2H-tungsten sulfoselenide / HSE06 / calculated minimum vertical gap between the valence and conduction bands 2.11 eV / calculated E_g (with SOC) 1.37 eV [measured: WSeS (P3m1): optical gap = 1.84 eV (film, 1 layer, photoluminescence band centre); WSeS (alloy, P63/mmc): optical gap = 1.77 eV (1 layer, micro-photoluminescence peak)]
HgMo2Te4 [P-3m1] / the study of doping limits (r2SCAN+rVV10, against HSE06's band edges) / n-type pinning energy below the CBM -0.67 eV / p-type doping limit relative to the valence band maximum 0.24 eV
Hf2Ta2O9(411) surface [Ima2] / r2SCAN / surface energy γ 1.44 J m⁻²
FeNiAs [Pm] / r2SCAN / net spin moment 0.00 μB per atom